{"compound": "Lu2Sc2N2O3", "space_group": "No. 8", "method": "DFT (r2SCAN)", "remark": "doubtful", "harmonic mean of the directional hole effective masses [mₑ]": 2.789}
{"compound": "SrB2O4", "space_group": "Cccm", "experiment": "SrB2O4 (Pbcn): volume 12.26 Å³/atom (293 K, diffraction)", "method": "SevenNet-l3i5 (machine-learned potential)", "V/N [Å3/atom]": 11.1}
{"compound": "Na2Ga2OSe3", "space_group": "No. 5", "system": "-1% uniaxial strain along [010]", "method": "DFT (r2SCAN)", "energy relative to the unstrained structure [meV per atom]": 0.297, "σ_uniaxial (tensile > 0) [GPa]": -0.424}
{"compound": "LuPO4", "space_group": "P4/nbm", "experiment": "LuPO4 (I41/amd): formation enthalpy -1956 kJ/mol (powder, 298.15 K, oxide-melt solution calorimetry)", "method": "DFT (LDA)", "remark": "doubtful: it includes the strain energy of another functional's geometry", "heat of formation [eV/atom]": -3.20}
{"compound": "MnP-type PtGe", "experiment": "volume 16.14 Å³/atom (diffraction)", "method": "DFT-PBEsol", "V/N [Å3/atom]": 16.2}
{"compound": "ordered Cs0.5Rb0.5Br", "space_group": "No. 166", "system": "at 3 GPa", "method": "SG4", "lowest optical-branch frequency at the BZ center (negative for an imaginary mode) [1/cm]": 70.17, "orientationally averaged electronic relative permittivity εr,∞": 2.828, "directionally averaged long-wavelength refractive index": 1.682, "ne − no": 0.006}
{"compound": "Mg2CdZnO4", "space_group": "P4mm", "method": "BLYP", "incompressibility [GPa]": 101}
{"compound": "Hf4LiCu", "space_group": "Cmmm", "method": "DFT-PBEsol", "V/N [Å3/atom]": 18.5}